DFT results

- Y$_3$GaAs$_4$ (space group #156), P = 8 GPa: DFT-PBE volume 26 Å³ per atom
- EuCo$_2$As$_2$ (space group #139): MACE-MPA-0 (machine-learned potential) (remark: doubtful: it relaxed to a cell whose proportions differ from the given one's by over 8%) volume 18 Å³ per atom
- InTaO2S2 (space group Cmmm): DFT-PBE volume 17 Å³ per atom
- FeNi$_2$TeO$_6$ (space group #146), +2% isotropic strain within the (0001) plane: PET-OMat-S (machine-learned potential) (remark: not the ground state) volume 11 Å³ per atom
- CdMnO$_2$ (space group #12), -0.8% strain applied along the [100] axis: PBE+U volume 12 Å³ per atom
- carbon dioxide (CO$_2$) (space group #180), P = 9 GPa: optB88-vdW volume 8 Å³ per atom [observed: CO2 (Pa-3) at ambient pressure: volume 14.82 Å³/atom (150 K, diffraction)]
- Ba$_2$ZrPbO$_6$ (space group #123): DFT-PBE volume 16 Å³ per atom
- rammelsbergite (NiAs2) (space group Pnnm): DFT-PBE volume 17 Å³ per atom [observed: volume 16.29 Å³/atom (diffraction)]
- Hf2MnCo (space group I4mm): DFT-PBEsol volume 15 Å³ per atom
- ZnTe (space group F-43m): DFT-PBE volume 29 Å³ per atom [observed: volume 28.22 Å³/atom (diffraction)]
- Nb2MoN3 (space group P-6m2), at 4 GPa: DFT (LDA) volume 10 Å³ per atom
- ordered CuIn$_{0.75}$Al$_{0.25}$O$_2$ (space group #10): DFT-PBEsol volume 13 Å³ per atom